DFT results

Measurements on CdTe (F-43m) find a volume of 34.01 Å³/atom (diffraction). Calculations on zinc-blende CdTe [No. 216] with AM05+SOC yield a V/N of 35 Å³ per atom.
When unstrained Sn (I41/amd) is measured, the volume is 27.06 Å³/atom (298 K, diffraction). With PET-MAD-S 1.6 (machine-learned potential), we obtain for beta-Sn [No. 141] (+2% biaxial strain parallel to (001)) a V/N of 28 Å³ per atom.
With DFT-LDA, we obtain for RhRu3 [P-6m2] a V/N of 13 Å³ per atom.
Experimentally, ZnS (P63mc) has a volume of 19.81 Å³/atom (diffraction). Calculations on wurtzite ZnS [No. 186] with r2SCAN meta-GGA yield a V/N of 19 Å³ per atom.
Experiment gives ZnSe (F-43m) a volume of 22.55 Å³/atom (diffraction). With AM05, we obtain for cubic ZnSe a V/N of 23 Å³ per atom.
With DFT-LDA, we obtain for Pb2SnS2Se [I4/mmm] a V/N of 25 Å³ per atom.
With PET-OMAD-S (machine-learned potential), we obtain for SnSi5 [I-4m2] a V/N of 22 Å³ per atom.
Calculations on RbSnAs [P63mc] with PET-MAD-S 1.6 (machine-learned potential) yield a V/N of 33 Å³ per atom.
With DFT (PBE), we obtain for tetragonal vanadium tungsten silicide (VWSi$_{4}$) [No. 123] a V/N of 13 Å³ per atom.
In experiments on MgO (Fm-3m) at ambient pressure, the volume is 9.35 Å³/atom (300 K, diffraction). With PET-MAD-S 1.6 (machine-learned potential), we obtain for cubic magnesium oxide (MgO) [No. 225] (at p = 1.5 GPa) a V/N of 9 Å³ per atom.
Calculations on tetragonal ordered Mg$_{0.5}$Zn$_{0.5}$O [No. 115] (+1.6% biaxial strain parallel to (100)) with r2SCAN meta-GGA yield a V/N of 12 Å³ per atom.
Experimentally, unstrained BeO (P63mc) has a volume of 6.90 Å³/atom (diffraction). With DFT (PBE), we obtain for wurtzite BeO (-1% biaxial strain parallel to (0001)) a V/N of 7 Å³ per atom.
Calculations on Na2HCl [P4/mmm] with DFT (PBE) yield a V/N of 20 Å³ per atom.
Calculations on YAuGa [P63/mmc] with DFT (PBEsol) yield a V/N of 20 Å³ per atom.
With PBE+rVV10L, we obtain for hexagonal intermetallic SrGa$_{2}$ [No. 191] a V/N of 26 Å³ per atom.
As measured, SnTe (Fm-3m) has a volume of 31.11 Å³/atom (diffraction). With DFT (PBEsol), we obtain for rock-salt SnTe a V/N of 31 Å³ per atom.